| crystal | space group | system | experimental value | functional | remark | result |
|---|---|---|---|---|---|---|
| pyrite-type N$_2$Pd | - | Cr$_{\mathrm{Pd}}$ defect, 1/16 substitution | - | HSE06 | doubtful: it includes the strain energy of another functional's geometry | substitutional energy -0.8 eV |
| hübnerite (MnO$_4$W) | - | V$_{\mathrm{O}}^{×}$ defect (next to 1 Mn and 2 W), 24-atom supercell | - | r²SCAN | - | net spin magnetic moment per cell 20 μ_B; largest on-site spin moment 4.475 μ_B |
| Ga$_2$In$_3$N$_6$Sc | No. 25 | - | - | MACE-MPA-0 (machine-learned potential) | - | enthalpy of formation -0.4 eV atom⁻¹ |
| AlGaPtSc(010) surface | No. 36 | 9.7 Å thick | - | HISS | doubtful: it includes the strain energy of another functional's geometry | surface energy per unit area 1.6 J/m2 |
| CGe$_5$Si$_4$ | No. 44 | Ga$_{\mathrm{Si}}$ defect (site 1 of 4), 1/20 substitution | - | PET-OMat-S (machine-learned potential) | - | substitutional energy 0.1 eV |
| Ca$_3$HfN$_6$Zr$_2$ | No. 12 | S$_{\mathrm{N}}$ defect (next to 3 Ca, 2 Hf and 1 Zr), 1/18 substitution | - | r²SCAN | doubtful | substitutional energy 0.4 eV |
| CuPtZn$_3$ | No. 15 | - | - | r²SCAN | - | lattice parameter a 4.570 angstrom; lattice constant b 13.57 angstrom; lattice parameter c 4.556 angstrom |
| HMgNa$_3$O$_8$P$_2$ | No. 2 | Ge$_{\mathrm{P}}$ defect, 1/6 substitution | - | HSE06 | - | lattice parameter a 5.195 angstrom; lattice constant b 5.256 angstrom; lattice parameter c 6.894 angstrom; average bond length at the dopant site (4 nearest neighbors) 1.749 angstrom; ΔV/V (per-atom volumes) 2.508 % |
| BaHf$_2$O$_5$ | No. 12 | P$_{\mathrm{O}}$ defect (site 5 of 8), 1/30 substitution | - | PBEsol | - | calculated largest energy gap near the Fermi level 1.310 eV; calculated electronic gap between occupied and empty levels 0.576 eV |
| ceria (CeO$_2$) | - | (111) face, 12.5 Å thick | CeO2 (Fm-3m): ionisation energy = 7.7 eV (film, (111) face, photoelectron spectroscopy) | optB88-vdW | - | ionization potential 6.4 eV |
| Ni3Ge4 | C2/m | (001) surface, 4.7 Å film | - | LDA | - | DOS within ~0.2 eV of E$_F$ 0.667 states/eV per atom |
| H$_6$Mg$_2$Sr | No. 162 | Au$_{\mathrm{Mg}}$ defect, 1/6 substitution | - | PBEsol | - | substitutional energy 1.9 eV |